DFT results

AgCu2GaS4 (Pmn21), Cd substituting for Ga, 1 in 4 by DFT-PBEsol → density of states N(E) averaged over approximately EF ± 0.4 eV 0.639 states/eV per atom
InGaN₂ (Cc, monoclinic), neutral In-on-Ga antisite defect (site 1 of 2), 32 atoms per supercell by r²SCANh → calculated largest spacing between adjacent energy levels near the Fermi level 1.471 eV, calculated ε(lowest unoccupied) − ε(highest occupied) 1.471 eV; vs measured: In0.5Ga0.5N (alloy, wurtzite, P63mc): band gap = 1.75 eV (film, 295 K, optical absorption)
Ti₂AlN (P6₃/mmc, hexagonal), Sb substituting for Ti, 1 out of 16 by DFT-r2SCAN → unit-cell edge length a 2.982 Å, c 13.98 Å, average distance from the dopant site to its 3 nearest neighbors 2.628 Å, ΔV/V (per-atom volumes) 3.029 %
Nb₂WMo₆ (C2/m, monoclinic), (100) facet, slab thickness = 18.2 Å by DFT-HSE06 → calculated band gap Eg 0.00 eV
Ti₂MoAu (P4/mmm, tetragonal), (110) facet, slab thickness = 11.3 Å by DFT-HSE06 → work function 4.26 eV
RuSn (Pm-3m, cubic), (110) facet, slab thickness = 13.6 Å by vdW-DF3-opt1 (remark: doubtful: it includes the strain energy of another functional's geometry) → specific surface energy 1.23 J/m^2
CuNi₅Te₈ (I-4m2, tetragonal), Mg substituting for Ni (4-fold site), 1 out of 10 by BLYP → density of states N(E) averaged over approximately EF ± 0.4 eV 0.647 states/eV per atom
Mg₇Sc (Fm-3m, cubic), Y substituting for Sc, 1 out of 8 by DFT-PBEsol → ΔE_sub 0.02 eV
VNiGe (P2₁/m, monoclinic), (001) facet, slab thickness = 6.7 Å by BLYP → work function 4.21 eV
Zr₂Nb₂C₃ (C2/m, monoclinic) by DFT-r2SCAN → shortest interatomic distance 2.173 Å
NbSn2Te3SSe2 (Cm) by r²SCAN+D3(BJ) → mean bond length at the S site for 3-fold coordination 2.576 Å, mean bond length at the Te site for 3-fold coordination 2.911 Å
La₂Rh₂Pd (P4/mbm, tetragonal), (100) facet, slab thickness = 11.0 Å by DFT-HSE06 (remark: doubtful: it includes the strain energy of another functional's geometry) → specific surface energy 1.01 J/m^2
La₂YSb₂ (P4/mbm, tetragonal), Si substituting for Sb, 1 out of 16 by DFT-HSE06 → density of states N(E) averaged over approximately EF ± 0.4 eV 0.664 states/eV per atom
BaSr2LaIn4 (I4/mmm) by DFT-PBEsol → density of states N(E) averaged over approximately EF ± 0.4 eV 0.656 states/eV per atom, max. Γ phonon freq. (computed cell) 133.4 1/cm, enthalpy of mixing ΔH_mix from the P4/mmm end members Sr₃LaIn₄ and Ba₃LaIn₄ 1.063 meV atom⁻¹
Hf₂Mn₃Ga (R-3m, rhombohedral), neutral Ga-on-Hf antisite defect, 24 atoms per supercell by DFT-HSE06 → density of states N(E) averaged over approximately EF ± 0.4 eV 0.524 states/eV per atom
Mg₅Rh₆Bi, film, in (010) orientation,, approx. thickness: 13 Å, orientation: {110} (parent cubic basis), substitution: Cd for outermost Mg by DFT-PBEsol → mean distance to the closest neighbouring atom 2.667 Å, thickness between the outermost atoms 11.70 Å, distance from a substituted site to the nearest host atom in the film 2.718 Å
CaMg₅La₂ (C2/m, monoclinic) by DFT-r2SCAN → unit-cell edge length a 7.262 Å, unit-cell parameter b 7.262 Å, c 9.475 Å
Fr₂KAlCl₆ (Fm-3m, cubic), (110) facet, slab thickness = 7.5 Å by DFT-HSE06 → calculated band gap Eg 5.21 eV
Mg₂La₈Ag₄ZnCu (P2/m, monoclinic) by DFT-PBEsol → ΔEf -0.17 eV/atom
Ag₄Au₄Ga₂Sb (C2/m, monoclinic) by DFT-PBEsol → ΔEf -0.07 eV/atom
MnP-type PdSn by DFT-r2SCAN → mean atomic volume 19.5 Å^3/atom; vs measured: volume = 18.74 Å³/atom (diffraction)
Ti₃TaNb₂Ru₆ (P-3m1, trigonal), neutral Ti vacancy (site 2 of 2), 36 atoms per supercell by DFT-r2SCAN → mean outward relaxation of the nearest neighbours around the defect 0.007 Å, maximum change in position of a host atom 0.069 Å
γ-copper molybdate by DFT-HSE06 (remark: doubtful) → largest atomic spin magnetic moment 0.756 μ_B
Ta₂VO₆ (P-31m, trigonal) by DFT-PBEsol → mean atomic volume 11.2 Å^3/atom; vs measured: Ta2VO6 (P42/mnm): volume = 11.05 Å³/atom (diffraction)